DFT results

Task: estimate the PBE result for GeAl<sub>2</sub>O<sub>4</sub> [Fd-3m, No. 227] (remark: doubtful).
Answer: hole conductivity effective mass (directional harmonic mean) 1.200 m0

Task: estimate the LDA result for GaP [P63/mmc] (at 1.5 GPa).
Answer: average volume per atom 22 Å3/atom
Experimentally, GaP (F-43m) at ambient pressure has a volume of 20.24 Å³/atom (diffraction).

Task: estimate the HSE06 result for InB<sub>2</sub>N<sub>3</sub> [C2/m, No. 12].
Answer: calculated E<sub>g</sub>^dir 1.314 eV

Q: What does PBE give for Hf<sub>2</sub>Zr<sub>2</sub>C<sub>3</sub>N [R3m, No. 160] (-0.75% uniaxial strain along [0001])?
A: The average transverse strain is 0.156 %.

Q: What does PET-OMat-S (machine-learned potential) give for In<sub>2</sub>AlP<sub>3</sub> [I-4m2, No. 119]?
A: The Hill-averaged shear modulus G<sub>H</sub> is 36.14 GPa, the E<sub>Hill</sub> is 91.69 GPa, the single-crystal elastic constant C11 is 122.3 GPa, the single-crystal elastic constant C12 is 27.19 GPa, the single-crystal elastic constant C13 is 49.93 GPa and the single-crystal elastic constant C33 is 95.90 GPa.

Task: estimate the HSE06 result for ZrS2 [P-3m1].
Answer: calculated E<sub>g</sub>^dir 2.296 eV

Task: estimate the PBE+D3(BJ) result for Hg<sub>3</sub>S<sub>2</sub>Se [I-4m2, No. 119].
Answer: wavenumber of the lowest-lying optical phonon at the Brillouin zone centre (negative if imaginary) 16.10 cm-1

Task: estimate the GFN1-xTB (tight binding) result for TiS<sub>2</sub> [I-42d, No. 122] (remark: doubtful: it relaxed to a cell whose proportions differ from the given one's by over 8%).
Answer: hole conductivity effective mass (directional harmonic mean) 2.560 m0

Task: estimate the PET-OMAD-S (machine-learned potential) result for GaAl<sub>5</sub>Sb<sub>6</sub> [P3m1, No. 156].
Answer: average volume per atom 29 Å3/atom

Q: What does LDA give for Si [Ia-3]?
A: The average volume per atom is 18 Å3/atom.
When it is measured, the volume is 18.26 Å³/atom (diffraction).

Task: estimate the MACE-MPA-0 (machine-learned potential) result for a sheet of MoO<sub>3</sub> (+0.5% uniaxial strain in its plane, at right angles to a shortest lattice vector).
Answer: strain energy per atom 0.076 meV atom⁻¹ and uniaxial membrane stress (negative in compression) 0.259 N/m

Q: What does PBE give for Y<sub>10</sub>Ge<sub>3</sub>Si<sub>3</sub> [P-62m, No. 189] (-0.75% uniaxial strain along [0001])?
A: The a-axis lattice constant is 8.490 Å, the unit-cell parameter c is 6.357 Å, the theoretical density is 4.984 g/cm3, the average nearest-neighbor distance is 2.953 Å, the shortest Ge–neighbor distance in the first coordination shell is 2.922 Å and the d<sub>max</sub> from Ge to its first coordination shell is 3.656 Å.

Task: estimate the RPBE result for RhCoAl<sub>2</sub> [P4/mmm, No. 123] (+1.5% uniaxial strain along [100], other dimensions held).
Answer: wavenumber of the lowest-lying optical phonon at the Brillouin zone centre (negative if imaginary) 152.1 cm-1

Task: estimate the r²SCAN result for Ba<sub>3</sub>Ca [P6<sub>3</sub>/mmc, No. 194].
Answer: a-axis lattice constant 8.743 Å, unit-cell parameter c 7.226 Å, theoretical density 3.138 g/cm3, average nearest-neighbor distance 4.333 Å and shortest distance between calcium and a neighbouring atom 4.372 Å

Task: estimate the PBEsol result for 4H-Ge (-4.5% biaxial strain in the (0001) plane) (remark: without LO-TO splitting).
Answer: ω<sub>max</sub>(Γ) 306 cm-1
Experiment gives unstrained Ge (diamond cubic, Fd-3m) a highest zone-centre phonon of 300.5 cm⁻¹ (300 K, micro-Raman spectroscopy).

Q: What does SevenNet-0+D3(BJ) (machine-learned potential) give for Cu<sub>2</sub>Se [Pn-3m, No. 224]?
A: The average volume per atom is 23 Å3/atom.
As measured, Cu2Se (F-43m) has a volume of 16.60 Å³/atom (diffraction).

Q: What does MACE-MPA-0 (machine-learned potential) give for ScInO<sub>3</sub> [Cc, No. 9] (remark: without LO-TO splitting)?
A: The ω<sub>max</sub>(Γ) is 635 cm-1.

Task: estimate the PET-OMat-S (machine-learned potential) result for CoRuSi<sub>2</sub>Ge<sub>2</sub> [R-3m, No. 166].
Answer: bulk modulus 142 GPa

Task: estimate the PW91 result for Ga<sub>2</sub>Al<sub>3</sub>Sb<sub>5</sub> [I-4m2, No. 119] (at 6 GPa).
Answer: calculated E<sub>g</sub>^dir 0.943 eV

Q: What does PBE give for Ba<sub>2</sub>Fe<sub>2</sub>OS<sub>2</sub>F<sub>2</sub> [I4/mmm, No. 139] (-2.4% uniaxial strain along [001])?
A: The magnetic moment per atom is 0.9 μB/atom.

Q: What does TPSS give for SnGeC<sub>14</sub> [P-4m2, No. 115]?
A: The electron band mass is 0.41 m0.

Task: estimate the SevenNet-l3i5 (machine-learned potential) result for shandite-type Rh<sub>3</sub>Pb<sub>2</sub>S<sub>2</sub>.
Answer: ΔE<sub>f</sub> -0.4 eV/atom

Task: estimate the PBE result for ScVGe4 [F222] (-1% biaxial strain in the (010) plane).
Answer: d<sub>max</sub> from V to its first coordination shell 2.924 Å and out-of-plane strain ε<sub>⊥</sub> for the (010) orientation 0.353 %

Task: estimate the PBEsol result for Sr<sub>2</sub>AlTaO<sub>6</sub> [P4/mmm, No. 123] (-2% biaxial strain in the (001) plane).
Answer: a-axis lattice constant 3.846 Å, unit-cell parameter c 7.912 Å, theoretical density 6.800 g/cm3, average nearest-neighbor distance 2.063 Å, shortest Ta–neighbor distance in the first coordination shell 1.923 Å and d<sub>max</sub> from Ta to its first coordination shell 1.977 Å